In the lab, LiBa2GaS4 (P21/m) shows a band gap of 3.54 eV (diffuse reflectance). With HSE06 hybrid DFT, we obtain for LiBa$_{2}$GaS$_{4}$ (P2$_{1}$/m) a calculated smallest direct gap of 3.24 eV.
With GGA-PBE, we obtain for BaHf(BO$_{3}$)$_{2}$ (R-3) a calculated smallest direct gap of 4.86 eV.
With r2SCAN+D4, we obtain for ScNbSe$_{2}$I$_{5}$ (F222) a calculated smallest direct gap of 1.52 eV.
Calculations on double perovskite LiLa$_{2}$RuO$_{6}$ with GGA-PBE yield a calculated smallest direct gap of 0.67 eV.
Calculations on CsLiAu$_{2}$Te$_{2}$ (Cccm) with HSE06 hybrid DFT yield a calculated smallest direct gap of 2.19 eV.
With r2SCAN+U, we obtain for RbFeIO$_{6}$ (C2) a calculated smallest direct gap of 0.55 eV.
With HSE06 hybrid DFT, we obtain for TlNdS2 (R-3m) (remark: 4f levels left out) a calculated smallest direct gap of 3.04 eV and a bandgap calculated with spin–orbit coupling (SOC) of 2.26 eV.
Calculations on LuHCl$_{2}$ (P6$_{3}$/mmc) with HSE06 hybrid DFT yield a calculated smallest direct gap of 5.38 eV.
With r2SCAN meta-GGA, we obtain for Sr$_{3}$Ga$_{2}$P$_{4}$ (Pnnm) a calculated smallest direct gap of 0.81 eV.
Calculations on Tl$_{3}$AsS$_{3}$ (R3m) with r2SCAN+rVV10 yield a calculated smallest direct gap of 1.15 eV.
With r2SCAN+rVV10, we obtain for ThWO$_{2}$N$_{2}$ (I4$_{1}$) a calculated smallest direct gap of 2.50 eV.
With HSE06 hybrid DFT, we obtain for Al$_{3}$BC$_{3}$ (P6$_{3}$) a calculated smallest direct gap of 2.51 eV.